{"compound": "SrMg2N2", "space_group": "P-3m1, No. 164", "method": "DFT (PBE)", "mass density [g/cm^3]": 3.717, "average nearest-neighbor distance [Å]": 2.294, "a [Å]": 3.639, "length of lattice vector c [Å]": 6.397, "⟨d⟩ from the N site to its 4 NNs [Å]": 2.194, "experiment": "a = 3.622, c = 6.359 Å"}
{"compound": "Mg2SnSiAs4", "space_group": "I-4, No. 82", "method": "rev-vdW-DF2", "computed band gap [eV]": 0.79}
{"compound": "CdZn4S5", "space_group": "P3m1, No. 156", "system": "biaxial ε_∥ = -2%, (0001) plane", "method": "DFT (PBE)", "computed band gap [eV]": 1.52, "experiment": "CdZn4S5 (alloy, F-43m): band gap = 3.25 eV (film, 190 nm, optical absorption)"}
{"compound": "LaCl3 (lanthanum(III) chloride)", "space_group": "P63/m, No. 176", "system": "lattice parameters set to LaBr3 values", "method": "PBE0", "computed min. direct gap [eV]": 6.214, "experiment": "LaCl3 (hexagonal, P63/m): band gap = 7.0 eV (single crystal, Ce-doped)"}
{"compound": "VTeF2", "space_group": "P4/mmm, No. 123", "system": "lattice parameters set to TaTeF2 values", "method": "LDA+U", "magnetic moment [μB per atom]": 0.40}
{"compound": "AgCuMn2As2", "space_group": "P-4m2, No. 115", "system": "lattice parameters set to AgCuMn2P2 values", "method": "DFT-LDA", "D(E) averaged from about 0.2 eV below to about 0.2 eV above E_F [states/eV per atom]": 0.373, "largest local spin magnetic moment μ_spin [Bohr magnetons]": 2.690}
{"compound": "Hf3W3Al2C4", "space_group": "P3m1, No. 156", "method": "PET-OMat-S (machine-learned potential)", "volume [Å³/atom]": 13.6}
{"compound": "NaBiO3 (sodium bismuthate(V))", "space_group": "R3c, No. 161", "system": "starting from the monoclinic Cc structure", "method": "DFT (PBEsol)", "volume [Å³/atom]": 13.3, "experiment": "NaBiO3 (R-3): volume = 14.31 Å³/atom (diffraction)"}
{"compound": "SiP2O7", "space_group": "P63/m", "method": "SevenNet-0 (machine-learned potential)", "volume [Å³/atom]": 12.0, "experiment": "SiP2O7 (P21/c): volume = 10.88 Å³/atom (diffraction)"}
{"compound": "NbWS4", "space_group": "P-6m2, No. 187", "method": "r2SCAN meta-GGA", "D(E) averaged from about 0.2 eV below to about 0.2 eV above E_F [states/eV per atom]": 0.423}
{"compound": "VHfCN", "space_group": "P4/mmm, No. 123", "method": "r2SCAN meta-GGA", "computed band gap [eV]": 0.00}
{"compound": "Bi2O2Se (bismuth oxyselenide)", "space_group": "I4/mmm, No. 139", "system": "biaxial ε_∥ = +2.4%, (110) plane", "method": "DFT (PBEsol)", "strain energy [meV atom⁻¹]": 9.935, "average in-plane stress (σ_xx + σ_yy)/2 (tensile > 0) [GPa]": 3.658}
{"compound": "CuHgS2", "space_group": "P-6m2, No. 187", "method": "r2SCAN+D3(BJ)", "remark": "doubtful: it includes the strain energy of another functional's geometry", "E_f [eV/atom]": -0.03}
{"compound": "WO2Cl", "space_group": "P4/mmm, No. 123", "system": "biaxial ε_∥ = +0.8%, (001) plane", "method": "DFT-LDA", "mean carrier speed at the Fermi energy [10⁵ m/s]": 6.509, "strain energy [meV atom⁻¹]": 3.734, "average in-plane stress (σ_xx + σ_yy)/2 (tensile > 0) [GPa]": 4.486}
{"compound": "Ag5PS4I2", "space_group": "Amm2, No. 38", "system": "biaxial ε_∥ = +2%, (001) plane", "method": "r2SCAN+D3(BJ)", "computed min. direct gap [eV]": 1.755}
{"compound": "NiSi3P4", "space_group": "I-42m", "system": "-0.75% biaxial strain in the (110) plane", "method": "DFT (PBEsol)", "out-of-plane strain normal to (110) [%]": 0.505}
{"compound": "LiNbO2", "space_group": "P63/mmc", "method": "r2SCAN meta-GGA", "computed min. direct gap [eV]": 1.869}
{"compound": "Cd3NiO4", "space_group": "I4mm, No. 107", "system": "lattice parameters set to Cd3PbO4 values", "method": "r2SCAN+rVV10", "remark": "doubtful", "D(E) averaged from about 0.2 eV below to about 0.2 eV above E_F [states/eV per atom]": 0.109}
{"compound": "TiWO5", "space_group": "I4mm", "method": "DFT (PBE)", "computed band gap [eV]": 0.75}
{"compound": "wurtzite AlN", "space_group": "P63mc", "system": "-0.5% biaxial strain in the (0001) plane", "method": "GW (G0W0@PBE)", "computed min. direct gap [eV]": 5.767, "experiment": "unstrained AlN (P63mc): band gap = 6.1 eV (direct)"}
{"compound": "MgZnSe2", "space_group": "P3m1, No. 156", "method": "HSE06@PBE", "computed band gap [eV]": 2.80}
{"compound": "antiperovskite CdCNi3", "method": "TPSS", "D(E) averaged from about 0.2 eV below to about 0.2 eV above E_F [states/eV per atom]": 0.821}
{"compound": "In4Te2SeS", "space_group": "P3m1, No. 156", "system": "biaxial ε_∥ = +1.5%, (0001) plane", "method": "PET-MAD-S 1.6+D3(BJ) (machine-learned potential)", "strain energy [meV atom⁻¹]": 3.092, "average in-plane stress (σ_xx + σ_yy)/2 (tensile > 0) [GPa]": 1.028}
{"compound": "AgCuAu2Sn2", "space_group": "Cmcm, No. 63", "method": "r2SCAN meta-GGA", "volume [Å³/atom]": 19.2}
{"compound": "AgInTe2 (silver indium ditelluride)", "space_group": "P-4m2, No. 115", "method": "rev-vdW-DF2", "E_f [eV/atom]": -0.19, "experiment": "AgInTe2 (I-42d): formation enthalpy = -123 kJ/mol"}
{"compound": "anatase titania", "system": "biaxial ε_∥ = -2%, (001) plane", "method": "DFT (PBEsol)", "remark": "without LO-TO splitting", "highest Γ-point phonon frequency [cm^-1]": 668, "experiment": "unstrained TiO2 (anatase, I41/amd): highest zone-centre phonon = 639 cm⁻¹ (powder, Raman)"}
{"compound": "K2NiF4-type Ba2ZrS4", "system": "biaxial ε_∥ = +1%, (001) plane", "method": "DFT (PBEsol)", "computed band gap [eV]": 0.47}
{"compound": "FeSb (iron monoantimonide)", "space_group": "P63/mmc, No. 194", "method": "DFT-LDA", "remark": "not the ground state", "volume [Å³/atom]": 16.1}
{"compound": "SnSiO4", "space_group": "P2, No. 3", "system": "biaxial ε_∥ = -1.2%, (100) plane", "method": "vdW-DF-cx", "hole conductivity effective mass (directional harmonic mean) [m_0]": 5.284}
{"compound": "NaRbAu2", "space_group": "Fm-3m, No. 225", "method": "DFT (PBE)", "remark": "without LO-TO splitting", "highest Γ-point phonon frequency [cm^-1]": 102}
{"compound": "Al2PAs", "space_group": "R3m, No. 160", "system": "uniaxial [11-20] strain of -1.5%", "method": "SevenNet-l3i5+D3(BJ) (machine-learned potential)", "strain energy [meV atom⁻¹]": 1.529, "uniaxial stress σ (positive in tension) [GPa]": -1.528}
{"compound": "Al3BN4", "space_group": "Pm, No. 6", "system": "at a pressure of 8 GPa", "method": "HSE06@PBE", "computed band gap [eV]": 5.76}